We ran MACE-MPA-0 (machine-learned potential) on TaNb3As2P2 in Cm, No. 8 and found that its volume is 16 Å3/atom. Experiment gives unstrained CuNbO3 (C2/m) a volume of 13.54 Å³/atom (diffraction). We ran MACE-MPA-0+D3(BJ) (machine-learned potential) on CuNbO3 in C2/m, No. 12 (+1% (001) biaxial strain) and found that its volume is 14 Å3/atom. We ran AM05 on Hf2Mn in I4/mmm, No. 139 and found that its E_f is -0.1 eV atom⁻¹. When Ti2ZnAl in P4/mmm is calculated with PBEsol+DMFT, the computed VBM–CBM gap is 0.0 eV. When Cu2CdSiSe3Te in Cm, No. 8 is calculated with WC, the volume is 24 Å3/atom. When HfTiInAl in P4mm, No. 99 is calculated with MS2, the E_f is -0.3 eV atom⁻¹. When NiRhCo8 in P4/m, No. 83 is calculated with PBEsol, the net spin moment is 1.5 μB per atom. We ran B3LYP on cadmium gallium oxide (CdGa2O4) in P-42m, No. 111 (remark: without LO-TO splitting) and found that its highest optical phonon frequency at Γ is 675 1/cm.